DFT results

Task: estimate the PBE result for Ge5Si3Sn2 in C2 (-3% uniaxial strain along [100]).
Answer: theoretical band-gap energy 0.17 eV

Q: What does r2SCAN+D3(BJ) give for Cu?
A: The volume is 11.3 Å³/atom.
Measurements on Cu (Fm-3m) find a volume of 11.83 Å³/atom (diffraction).